{"compound": "cubic GaAlO₃", "space_group": "Pm3̄m", "method": "WC", "N(E) within ~0.2 eV of E_F [states/eV per atom]": 0.457}
{"compound": "CrTa3N4", "space_group": "R-3m", "method": "DFT (PBE)", "remark": "doubtful", "N(E) within ~0.2 eV of E_F [states/eV per atom]": 0.457}
{"compound": "D022 TaNi₃", "method": "DFT (PBE)", "N(E) within ~0.2 eV of E_F [states/eV per atom]": 0.373, "average Fermi velocity [10⁵ m/s]": 4.394}
{"compound": "WMo3", "space_group": "P2/m", "system": "+0.75% biaxial strain in the (001) plane", "method": "DFT (PBE)", "N(E) within ~0.2 eV of E_F [states/eV per atom]": 0.589}
{"compound": "rhombohedral Hg₅Sn", "space_group": "R32", "system": "[0001] axis strained uniaxially by -1.5%", "method": "DFT (PBE)", "N(E) within ~0.2 eV of E_F [states/eV per atom]": 0.353}
{"compound": "cubic MgSc", "space_group": "Pm3̄m", "method": "vdW-DF-cx", "N(E) within ~0.2 eV of E_F [states/eV per atom]": 1.237, "average Fermi velocity [10⁵ m/s]": 3.178}
{"compound": "orthorhombic MnPtNi₂", "space_group": "Pmm2", "method": "DFT (PBEsol)", "N(E) within ~0.2 eV of E_F [states/eV per atom]": 1.127, "average Fermi velocity [10⁵ m/s]": 2.325, "spin polarization near the Fermi level [%]": -6.08, "largest single-site spin moment (m_max) [μ_B]": 3.294}
{"compound": "rock-salt HfC", "space_group": "Fm-3m", "observed": "shear modulus = 179 GPa (ceramic, 298 K, self-bonded sintered compact), Young's modulus = 421 GPa (298 K), C11 = 500 GPa (B1 NaCl, 298 K), C12 = 114 GPa (B1 NaCl, 298 K), C44 = 180 GPa", "method": "DFT (PBE)", "N(E) within ~0.2 eV of E_F [states/eV per atom]": 0.141, "VRH shear modulus G [GPa]": 183.9, "E_VRH [GPa]": 439.7, "single-crystal elastic constant C11 [GPa]": 515.1, "single-crystal elastic constant C12 [GPa]": 103.5, "single-crystal elastic constant C44 [GPa]": 170.6}
{"compound": "tetragonal Ta₂WRu", "space_group": "P4/mmm", "system": "[110] axis strained uniaxially by +1.5%", "method": "DFT-LDA", "N(E) within ~0.2 eV of E_F [states/eV per atom]": 0.452}
{"compound": "monoclinic MnFe₃Ni₄", "space_group": "P2/m", "system": "under biaxial strain of -0.75% in the (001) plane", "method": "AM05", "N(E) within ~0.2 eV of E_F [states/eV per atom]": 0.966, "spin polarization near the Fermi level [%]": 20.09, "largest single-site spin moment (m_max) [μ_B]": 2.439}
{"compound": "tetragonal GeAs₂S₂Te₂", "space_group": "I4̄m2", "method": "vdW-DF-cx", "N(E) within ~0.2 eV of E_F [states/eV per atom]": 0.378}
{"compound": "tetragonal LaAgV₂O₆", "space_group": "P4/mmm", "system": "at 2 GPa", "method": "DFT (PBEsol)", "N(E) within ~0.2 eV of E_F [states/eV per atom]": 0.345, "spin polarization near the Fermi level [%]": 22.80, "largest single-site spin moment (m_max) [μ_B]": 0.694}
{"compound": "zinc-blende niobium mononitride", "space_group": "F4̄3m", "method": "MS2", "N(E) within ~0.2 eV of E_F [states/eV per atom]": 0.712, "average Fermi velocity [10⁵ m/s]": 3.700}
{"compound": "Ta4MoS10", "system": "sheet", "method": "DFT (PBEsol)", "N(E) within ~0.2 eV of E_F [states/eV per atom]": 0.495}
{"compound": "monoclinic HfNbRe₂", "space_group": "C2/m", "method": "SCAN", "N(E) within ~0.2 eV of E_F [states/eV per atom]": 0.496, "average Fermi velocity [10⁵ m/s]": 6.447}
{"compound": "fcc iridium", "method": "DFT (PBE)", "N(E) within ~0.2 eV of E_F [states/eV per atom]": 0.950, "average Fermi velocity [10⁵ m/s]": 7.654}
{"compound": "hexagonal YPdAl", "space_group": "P-62m", "method": "DFT (PBEsol)", "N(E) within ~0.2 eV of E_F [states/eV per atom]": 0.683}
{"compound": "trigonal In₂BAsBi₂", "space_group": "P3m1", "system": "at 2 GPa", "method": "PW91", "N(E) within ~0.2 eV of E_F [states/eV per atom]": 0.183}
{"compound": "NbSnSe2Te2", "system": "sheet", "method": "DFT (PBEsol)", "N(E) within ~0.2 eV of E_F [states/eV per atom]": 0.449}
{"compound": "hexagonal CaCuP", "space_group": "P6₃/mmc", "system": "[0001] axis strained uniaxially by -1.5%", "method": "DFT-LDA", "N(E) within ~0.2 eV of E_F [states/eV per atom]": 0.144}
{"compound": "rhombohedral PtTe", "space_group": "R3̄m", "method": "DFT (r2SCAN)", "N(E) within ~0.2 eV of E_F [states/eV per atom]": 0.461, "average Fermi velocity [10⁵ m/s]": 8.073}
{"compound": "SnPbGe2", "space_group": "P-4m2", "method": "DFT-LDA", "N(E) within ~0.2 eV of E_F [states/eV per atom]": 0.119}
{"compound": "orthorhombic AuPb₂Ga₂", "space_group": "Aea2", "method": "DFT (PBE)", "N(E) within ~0.2 eV of E_F [states/eV per atom]": 0.478}
{"compound": "rutile platinum(IV) oxide", "method": "DFT (PBEsol)", "N(E) within ~0.2 eV of E_F [states/eV per atom]": 0.513}
{"compound": "IrCuAl6", "space_group": "P-6m2", "system": "at 2.5 GPa", "method": "BLYP", "N(E) within ~0.2 eV of E_F [states/eV per atom]": 0.325}
{"compound": "chromium ditelluride", "system": "2D form, uniaxial Δa/a_0 = +1.6% at fixed transverse dimensions, with a the shortest lattice vector", "method": "DFT (PBE)", "N(E) within ~0.2 eV of E_F [states/eV per atom]": 0.589, "spin polarization near the Fermi level [%]": 67.68, "largest single-site spin moment (m_max) [μ_B]": 2.699}
{"compound": "monoclinic PtNi₃GeSi₃", "space_group": "Pm", "method": "DFT (PBE)", "N(E) within ~0.2 eV of E_F [states/eV per atom]": 0.332}
{"compound": "rhombohedral ordered Hf₀.₆Zr₀.₄N", "space_group": "R3̄m", "system": "[010] axis strained uniaxially by -3%", "method": "DFT-LDA", "N(E) within ~0.2 eV of E_F [states/eV per atom]": 0.287, "E_strain [meV atom⁻¹]": 13.19, "axial stress under uniaxial loading (tensile positive) [GPa]": -12.31}
{"compound": "SnCdTe2", "space_group": "R-3m", "method": "DFT (PBE)", "N(E) within ~0.2 eV of E_F [states/eV per atom]": 0.218, "average Fermi velocity [10⁵ m/s]": 5.675}
{"compound": "Hf2ZrTiSi4", "space_group": "Pm", "method": "r²SCAN+SOC", "N(E) within ~0.2 eV of E_F [states/eV per atom]": 0.228}
{"compound": "monoclinic SiSeI₂", "space_group": "C2/m", "system": "fixed SiSeBr₂ cell", "method": "rev-vdW-DF2", "N(E) within ~0.2 eV of E_F [states/eV per atom]": 0.241}
{"compound": "orthorhombic Hg₄S₂SeTe", "space_group": "Pmmm", "method": "DFT (PBEsol)", "remark": "doubtful", "N(E) within ~0.2 eV of E_F [states/eV per atom]": 0.433}